| Formula | Symmetry | Case | Theory | Remark | Theoretical energy gap [eV] | measured |
|---|---|---|---|---|---|---|
| ordered Sn0.5Si0.5O2 | I4_1md, #109 | +2.4% biaxial strain parallel to (001), zero out-of-plane strain | DFT (r2SCAN) | - | 2.87 | - |
| beta-InSe | P6_3/mmc, #194 | ε_biax = +1% in the (0001) plane | HSE06@PBE | - | 0.80 | unstrained InSe (P63/mmc): band gap 1.34 eV (12 K, photoluminescence) |
| CuI | P4/nmm, #129 | uniaxial [110] strain of +2% | r²SCAN+rVV10 | - | 1.98 | unstrained CuI (F-43m): band gap 3.0 eV (approximate) |
| NbLiO3 | C2/m, #12 | - | HSE06@PBE | - | 5.61 | NbLiO3 (R3c): band gap 4.0 eV (approximate value) |
| Hf2SnCaO6 | P4/mmm, #123 | keeping the PbSnHf2O6 lattice | HSE06@PBE | - | 4.01 | - |
| ZnCd5S6 | P3m1, #156 | +1% biaxial strain parallel to (0001), zero out-of-plane strain | hybrid DFT (HSE06) | - | 2.32 | - |
| ordered W0.5Mo0.5S2 | Pmma, #51 | - | hybrid DFT (HSE06) | - | 1.35 | W0.5Mo0.5S2 (alloy, P63/mmc): band gap 1.4 eV (photoluminescence at ambient conditions) |
| Sb5Al3P4As4 | P1, #1 | - | hybrid DFT (HSE06) | doubtful: the step to a band edge, which was taken from another method's bands, may not hold here | 0.41 | - |
| Sn3Sr2BaO9 | P4/mmm, #123 | - | optB88-vdW | - | 0.31 | - |
| Cu4PdLa | R3m, #160 | - | DFT (PBEsol) | - | 0.00 | - |
| MgI2 | - | nanosheet, +1.6% in-plane uniaxial strain perpendicular to the shortest lattice vector | HSE06@PBE | - | 4.55 | - |
| TaNb6N7 | R-3 | at 9 GPa | DFT (PBEsol) | - | 0.00 | - |
| HfTiO4 | P4/mmm | - | GW (G0W0 from LDA) | - | 2.79 | HfTiO4 (orthorhombic, Pbcn): optical gap 3.42 eV (nanostructure, nanocrystalline sputtered film, allowed indirect transition, optical transmission) |
| W2MoO9 | Cmmm | +2% biaxial strain in the (010) plane, other dimensions held | HSE06@PBE | - | 1.79 | - |
| YLaO3 | P3m1, #156 | - | HSE06@PBE | - | 5.86 | - |
| SnSi4C5 | R3m | - | PBE0+D3(BJ)-ATM | - | 2.64 | - |